Simulation summary

crystal & symmetry & system & experiment & method & remark & result \\
\hline
Zn$_{2}$Au$_{10}$Sr & P-1 & neutral Au vacancy ($\mathrm{V_{Au}}$) (site 3 of 6), 26 atoms per supercell & - & r2SCAN meta-GGA & - & mean outward displacement of first-shell atoms from the defect site -0.077 angstrom; greatest distance moved by any host atom 0.328 angstrom \\
CuZn$_{7}$Zr$_{8}$ & I4/mmm & small pair separation & - & HISS & doubtful: it includes the strain energy of another functional's geometry & defect–defect interaction energy (negative if attractive) 0.089 eV \\
SnPd$_{2}$Ti & - & slab cut parallel to the (100) plane, ~8 Å thick ({110} of the parent tetragonal lattice), outermost Pd replaced by Ni & - & HSE06 hybrid DFT & - & magnetic moment 0.33 Bohr magnetons per atom \\
In$_{3}$BN$_{4}$ & P6$_{3}$mc & Ga replacing B ($\mathrm{Ga_{B}}$), 25% Ga doping & - & DSH & - & theoretical largest spacing between adjacent energy levels near the Fermi level 1.177 eV; theoretical gap between the highest occupied and lowest unoccupied levels 1.177 eV \\
Zn4SSe2Te & Amm2 & - & - & Stillinger-Weber (force field) & - & Debye characteristic temperature from elastic data 300.7 K \\
Ni3Cu & Imm2 & - & - & HSE06 hybrid DFT & doubtful: it includes the strain energy of another functional's geometry & ΔH$_{f}$ 0.04 eV/atom \\
Al$_{5}$InSr$_{4}$Ba & P-6m2 & Sn replacing Al ($\mathrm{Sn_{Al}}$) (3-fold site), 1 out of 20 & - & DFT-LDA & doubtful: it includes the strain energy of another functional's geometry & ΔE$_{sub}$ -0.89 eV \\
Ga$_{5}$P$_{4}$Sb & Cm & neutral Sb on the P site ($\mathrm{Sb_{P}}$) (site 4 of 4), 30 atoms per supercell & - & r2SCAN meta-GGA & - & mean outward displacement of first-shell atoms from the defect site 0.192 angstrom; greatest distance moved by any host atom 0.208 angstrom \\
ZrSeTe & P63mc & sheet, 5 layers & - & rVV10 & - & DOS near E$_{F}$ (about ±0.2 eV) 0.258 states/eV per atom \\
Hg$_{3}$Cd$_{3}$SeTe$_{5}$ & Pmm2 & neutral Cd vacancy ($\mathrm{V_{Cd}}$) (site 1 of 3), 24-atom supercell, referenced to the pure elements & - & vdW-DF & doubtful: it includes the strain energy of another functional's geometry & E$_{f}$ 1.32 eV \\
BaSrGa4O8 & Imm2 & - & - & DD-PBE0 & - & theoretical largest spacing between adjacent energy levels near the Fermi level 6.231 eV; theoretical gap between the highest occupied and lowest unoccupied levels 6.231 eV \\
Y$_{3}$C & Immm & - & - & HSE06 hybrid DFT & - & DOS near E$_{F}$ (about ±0.2 eV) 0.879 states/eV per atom; average electron speed at the Fermi level 2.345 10⁵ m/s \\
TiHfSb & P4/nmm & neutral Hf on the Sb site ($\mathrm{Hf_{Sb}}$), 24-atom supercell, referenced to the pure elements & - & DFT (PBEsol) & - & E$_{f}$ 3.59 eV \\
Al$_{12}$Ti & Im-3 & (0 0 1)-oriented surface, d$_{slab}$ = 7.6 Å & - & HSE06 hybrid DFT & doubtful: it includes the strain energy of another functional's geometry & γ$_{surf}$ 1.02 J/m^2 \\
CuPdLa$_{2}$O$_{6}$ & - & slab cut parallel to the (11-20) plane, thickness ~8 Å, S replacing the outermost O atoms & - & PBEsol+DMFT & - & largest local d moment surviving at long times in the paramagnet 0.096 Bohr magnetons; largest instantaneous d-shell magnetic moment 1.165 Bohr magnetons; mass enhancement factor 1.057 \\
Al$_{4}$Ru$_{7}$CoTa$_{4}$ & P-43m & - & - & r2SCAN meta-GGA & - & atomic volume 14.4 A^3/atom \\
SnRhZr$_{6}$ & Pm-3 & neutral Zr on the Sn site ($\mathrm{Zr_{Sn}}$), 32 atoms per supercell & - & r2SCAN meta-GGA & - & mean outward displacement of first-shell atoms from the defect site -0.006 angstrom; greatest distance moved by any host atom 0.028 angstrom \\
CdAs$_{2}$ & P4$_{1}$2$_{1}$2 & (0 0 1)-oriented surface, d$_{slab}$ = 20.6 Å & - & r2SCAN+D3(BJ) & - & γ$_{surf}$ 0.48 J/m^2 \\
NiCuP & F-43m & Au replacing Ni ($\mathrm{Au_{Ni}}$), 1 out of 8 & - & r2SCAN meta-GGA & - & lattice constant a 5.379 angstrom; average distance from the dopant site to its 4 nearest neighbors 2.454 angstrom; relative change in volume per atom 3.484 % \\
RuLa$_{2}$LiO$_{6}$ & P2$_{1}$/c & - & ordered moment = 2.2 μB (powder, for Ru, neutron diffraction) & HISS & not the ground state & theoretical largest spacing between adjacent energy levels near the Fermi level 3.226 eV; theoretical gap between the highest occupied and lowest unoccupied levels 3.226 eV; max. atomic spin moment m$_{s}$ 1.944 Bohr magnetons \\
IrV$_{2}$Ti & P4$_{2}$/mmc & neutral Ti vacancy ($\mathrm{Vac_{Ti}}$), 32 atoms per supercell & - & HSE12s & - & DOS near E$_{F}$ (about ±0.4 eV) 0.601 states/eV per atom \\
Au$_{2}$Ca$_{4}$Sr & P2$_{1}$/m & - & - & AM05 & - & DOS near E$_{F}$ (about ±0.4 eV) 0.810 states/eV per atom \\
ZrNbMo & Imma & - & - & TM & - & ΔH$_{f}$ -0.07 eV/atom \\
Ba2GeNAs & P21/m & (010) surface, 6.3 Å film & - & HSE06 hybrid DFT & - & electron affinity χ 2.28 eV \\